monoclinic CaBrCl (calcium bromide chloride) (#10) by DFT (PBEsol) => shortest Br–X distance (X in the first shell) 2.857 Å, longest Br–neighbour distance in the first coordination sphere 2.886 Å
cubic YIr2 (#227), constrained to the YAl2 lattice by r2SCAN meta-GGA => mean NN distance 2.935 Å, avg. NN distance at the Ir site (6 neighbors) 2.775 Å
hexagonal CuPt (#187) by r2SCAN meta-GGA => mean Fermi speed 8.024 10⁵ m/s
monoclinic ZrTi2N3 (#12), ordered variant in C2/m by PET-OMat-S (machine-learned potential) => transverse wave speed cT in a polycrystalline solid 4.733 km s⁻¹, θD from the mean sound velocity 715.6 K
tetragonal CsKH2F4 (#97), +0.8% (001) biaxial strain by DFT (PBEsol) => out-of-plane strain ε⊥ for the (001) orientation -0.560 %
tetragonal NaAg2PS4 (#113) by DFT (PBE) (remark: doubtful) => hole effective mass (harmonic mean over directions) 1.247 m0
orthorhombic MoCo2B4 (#71) by LAK (remark: doubtful: it includes the strain energy of another functional's geometry) => formation energy per atom -0.24 eV/atom
PtSn4-type IrSn4, +1.5% biaxial strain parallel to (001), zero out-of-plane strain by DFT (PBEsol) => calculated band gap 0.00 eV [measured: unstrained IrSn4 (I41/acd): band gap 0 eV (a metal, no gap)]
tetragonal SnGe2O3 (#123) by SevenNet-0 (machine-learned potential) (remark: doubtful: it relaxed to a cell whose proportions differ from the given one's by over 8%) => volume 13.6 Å^3/atom
CsCl-type BeNi, +0.8% (001) biaxial strain by LAK => volume 9.0 Å^3/atom
MoO2 (Fm-3m), on the lattice of RhO2 by WC => total magnetic moment per atom 0.66 Bohr magnetons per atom
monoclinic In2GaAlSe6 (#8) by HSE06@PBE => calculated band gap 1.25 eV
monoclinic Mo4S5Se3 (#6), -0.8% (001) biaxial strain by PBE+D3(BJ) => length of lattice vector a 5.485 Å, b-axis lattice constant 3.171 Å, unit cell dimension c 12.40 Å, mass per unit volume 6.014 g cm⁻³, mean NN distance 2.423 Å, shortest Se–X distance (X in the first shell) 2.514 Å
hexagonal LaFeNi4 (#187) by DFT (PBEsol) => total magnetic moment per atom 0.62 Bohr magnetons per atom
AlB3As4 (P-43m), -4.5% biaxial strain in the (001) plane, other dimensions held by RPBE+D3 => calculated minimum direct band gap 0.655 eV
cubic Re2CoSi (#216), constrained to the Mn2CoSi lattice by HSE03 => largest on-site spin moment 1.694 Bohr magnetons